First-principles data

- tetragonal O2SbTl in P4mm, under -2.25% of biaxial strain in the (001) plane (on the ordered crystal's own axes): rev-vdW-DF2 cell length a 3.715 Å
- vacancy-ordered double perovskite cesium chloroplatinate: r2SCAN cell length a 10.34 Å, volumetric mass density 4.048 g cm⁻³, average nearest-neighbour interatomic distance 2.634 Å, average nearest-neighbor distance around Cs (CN = 12) 3.664 Å; vs lab value: a = 10.19 Å (cubic, powder X-ray diffraction), density = 4.197 g/cm³
- trigonal In3Ni2 in P-3m1: PBEsol cell length a 4.357 Å, cell length c 5.273 Å; vs lab value: a = 4.39, c = 5.3 Å (δ', D5_13)
- tetragonal HgMg6Sn in P4/mmm, Zn at the Sn position, 1 in 4: PBE cell length a 4.440 Å, cell length c 8.883 Å, doped-site bond distance d_avg, averaged over the 12 nearest neighbours 3.100 Å, relative variation of the volume per atom -1.182 %
- BC15, ultrathin sheet, far pair: PBEsol cell length a 9.928 Å, vertical distance between the top and bottom atoms 0.000 Å, d_min(B–B) 3.812 Å
- GeSi4C5 in Cm, N substituting for C (site 4 of 5), 1 in 15: PBE cell length a 10.35 Å, unit-cell parameter b 3.123 Å, cell length c 7.637 Å, doped-site bond distance d_avg, averaged over the 4 nearest neighbours 1.927 Å, relative variation of the volume per atom -0.804 %
- tetragonal ordered CdSe0.5Te0.5 in P-4m2, P at the Te position, 1 in 8: LDA cell length a 4.353 Å, cell length c 6.132 Å, doped-site bond distance d_avg, averaged over the 4 nearest neighbours 2.452 Å, relative variation of the volume per atom -2.160 %
- In2PBr in Pmn21: PBEsol cell length a 4.137 Å, unit-cell parameter b 4.565 Å, cell length c 11.28 Å, volumetric mass density 5.309 g cm⁻³, average nearest-neighbour interatomic distance 2.628 Å, minimum interatomic distance 2.510 Å
- zinc-blende Sn0.5Ge0.5, Al at the Sn position, 1 in 16: PBE cell length a 6.177 Å, doped-site bond distance d_avg, averaged over the 4 nearest neighbours 2.534 Å, relative variation of the volume per atom -1.379 %
- orthorhombic zirconium silicon sulfide in Cmme, Se at the S position, under +1.6% of biaxial strain in the (110) plane, 1 in 8: PBEsol cell length a 4.968 Å, unit-cell parameter b 5.050 Å, cell length c 8.170 Å, doped-site bond distance d_avg, averaged over the 5 nearest neighbours 2.745 Å, relative variation of the volume per atom 0.443 %
- trigonal Al4SSe2Te in P3m1, As at the Se position (site 2 of 2), 1 in 8: PBE+D3(BJ) cell length a 3.798 Å, cell length c 15.87 Å, doped-site bond distance d_avg, averaged over the 3 nearest neighbours 2.415 Å, relative variation of the volume per atom -1.212 %
- orthorhombic ordered AlP0.5As0.5 in Pmn21: r2SCAN cell length a 3.932 Å, unit-cell parameter b 6.812 Å, cell length c 6.462 Å, volumetric mass density 3.067 g cm⁻³, average nearest-neighbour interatomic distance 2.391 Å, minimum interatomic distance 2.370 Å
- triclinic As3Be4Ca2P in P1, Se at the As position (site 2 of 3), 1 in 15: r2SCAN cell length a 3.844 Å, unit-cell parameter b 6.658 Å, cell length c 7.742 Å, doped-site bond distance d_avg, averaged over the 4 nearest neighbours 2.429 Å, relative variation of the volume per atom -0.008 %
- germanium diiodide, ultrathin sheet: PBE cell length a 4.300 Å, vertical distance between the top and bottom atoms 3.489 Å
- trigonal C3NbTaV in P3m1, Zr at the Nb position, 1 in 4: r2SCAN cell length a 3.126 Å, cell length c 7.535 Å, doped-site bond distance d_avg, averaged over the 6 nearest neighbours 2.273 Å, relative variation of the volume per atom 1.346 %
- monoclinic tungsten diphosphide in C2/m: PBE cell length a 8.526 Å, unit-cell parameter b 3.190 Å, cell length c 7.508 Å, volumetric mass density 9.162 g cm⁻³, average nearest-neighbour interatomic distance 2.396 Å, lattice angle β of the conventional cell 119.2 °; vs lab value: a = 8.49, b = 3.162, c = 7.456 Å (alpha, monoclinic OsGe2-type, single crystal, single-crystal X-ray diffraction, on the paper's own axes), density = 9.3 g/cm³ (α)
- rhombohedral InMg11O20Zn8 in R-3m: PBE cell length a 6.138 Å, cell length c 37.49 Å
- tetragonal Cr3N4Ta3W2 in P4mm, C at the N position (next to 5 Ta and 1 W), 12.5% C: PBE cell length a 3.033 Å, cell length c 15.00 Å, doped-site bond distance d_avg, averaged over the 6 nearest neighbours 2.194 Å, relative variation of the volume per atom 0.362 %
- tetragonal SiS2 in I-42d: PBE cell length a 5.650 Å, cell length c 8.716 Å, volumetric mass density 2.201 g cm⁻³, average nearest-neighbour interatomic distance 2.154 Å, minimum interatomic distance 2.154 Å; vs lab value: a = 5.42, c = 8.718 Å (diffraction); SiS2 (orthorhombic, Ibam): density = 2.02 g/cm³
- monoclinic ordered Ge0.2Si0.8 in Cm, Sb at the Si position (site 1 of 8), 1 in 24: PBE cell length a 6.832 Å, unit-cell parameter b 3.932 Å, cell length c 16.14 Å, doped-site bond distance d_avg, averaged over the 4 nearest neighbours 2.605 Å, relative variation of the volume per atom 1.655 %
- willemite-II silicon nitride in I-43d, S at the N position, 1 in 16: PBEsol cell length a 6.553 Å, doped-site bond distance d_avg, averaged over the 3 nearest neighbours 2.125 Å, relative variation of the volume per atom 4.503 %
- trigonal N3Ti2Zr in P-3m1: PBE cell length a 3.092 Å, cell length c 7.561 Å
- orthorhombic AgBiK2 in Cmcm: PBE cell length a 10.79 Å, unit-cell parameter b 8.476 Å, cell length c 6.477 Å
- tetragonal AlCuGeSe4 in I-4, Hg at the Al position, 1 in 5: PBEsol cell length a 5.454 Å, cell length c 10.76 Å, doped-site bond distance d_avg, averaged over the 4 nearest neighbours 2.629 Å, relative variation of the volume per atom 0.663 %
- defect chalcopyrite cadmium thiogallate, Zn at the Ga position (site 2 of 2), 1 in 10: PBE cell length a 5.642 Å, cell length c 10.43 Å, doped-site bond distance d_avg, averaged over the 4 nearest neighbours 2.348 Å, relative variation of the volume per atom -0.050 %
- β-Ga2O3 in C2/m, Ge substituting for Ga (4-fold site), 12.5% Ge: PBE cell length a 12.65 Å, unit-cell parameter b 3.097 Å, cell length c 5.927 Å, doped-site bond distance d_avg, averaged over the 4 nearest neighbours 1.835 Å, relative variation of the volume per atom 2.554 %
- GaAl5P6 in Cm, Sn substituting for P (site 2 of 6), 1 in 18: PBE cell length a 14.59 Å, unit-cell parameter b 3.904 Å, cell length c 9.351 Å, doped-site bond distance d_avg, averaged over the 4 nearest neighbours 2.611 Å, relative variation of the volume per atom 2.177 %
- orthorhombic Nb2NiS5 in Cmcm: PBE+D3(BJ) cell length a 3.352 Å, unit-cell parameter b 11.88 Å, cell length c 15.03 Å, volumetric mass density 4.493 g cm⁻³, average nearest-neighbour interatomic distance 2.333 Å, average interlayer distance d 5.938 Å
- KCoO2 in Cmme: PBEsol cell length a 5.304 Å, unit-cell parameter b 5.306 Å, cell length c 7.888 Å
- cubic CsO6RbSb2 in Fm-3m: r2SCAN cell length a 8.163 Å
- demicheleite-(Br) (bismuth sulfide bromide): PBE+D3(BJ) cell length a 8.157 Å, unit-cell parameter b 4.053 Å, cell length c 9.719 Å; vs lab value: a = 8.02, b = 4.01, c = 9.7 Å (diffraction, on the paper's own axes)
- rhombohedral ordered Ga1.5Al0.5O3 in R3, Ge at the Ga position (site 2 of 3), 8.33% Ge: r2SCAN cell length a 4.950 Å, cell length c 13.38 Å, doped-site bond distance d_avg, averaged over the 6 nearest neighbours 2.055 Å, relative variation of the volume per atom 1.305 %